According to r2SCAN+U, CuRuTeO₆ (No. 15) has a net spin moment of 0.00 μ_B/atom.

According to DFT-r2SCAN, RuPd₄Pt₁₅ (No. 123) has a net spin moment of 0.00 μ_B/atom.

At the DFT-r2SCAN level, MnCoB2 (Pmn21) shows a net spin moment of 0.00 μ_B/atom. In experiments on Co0.5Mn0.5B (alloy, Pnma), the saturation moment per atom is 0.4245 μB (VSM).

At the r2SCAN+rVV10 level, C₁₇H₁₁MnN₅S₂ (No. 15) shows a net spin moment of 0.14 μ_B/atom.

At the DFT-r2SCAN level, V2Al (I4/mmm) shows a net spin moment of 0.00 μ_B/atom.

According to r2SCAN+U, Sr₃Cu₂O₄F₂ (No. 139) has a net spin moment of 0.00 μ_B/atom.

At the DFT-r2SCAN level, Ti4TaBi2 (I4/mcm) shows a net spin moment of 0.08 μ_B/atom.

At the r2SCAN+U level, Na5MnZr2F15 (Cmcm) shows a net spin moment of 0.00 μ_B/atom.

At the DFT-r2SCAN level, Na₂PuHfS₄ (No. 10) shows a net spin moment of 0.00 μ_B/atom.

According to DFT-r2SCAN, TaFe2Pt (I-4m2) has a net spin moment of 1.06 μ_B/atom.

According to DFT-r2SCAN, K₂Cr₃S₆ (No. 12) has a net spin moment of 0.73 μ_B/atom.

At the r2SCAN+U level, AgCu₂F₅ (No. 11) shows a net spin moment of 0.00 μ_B/atom.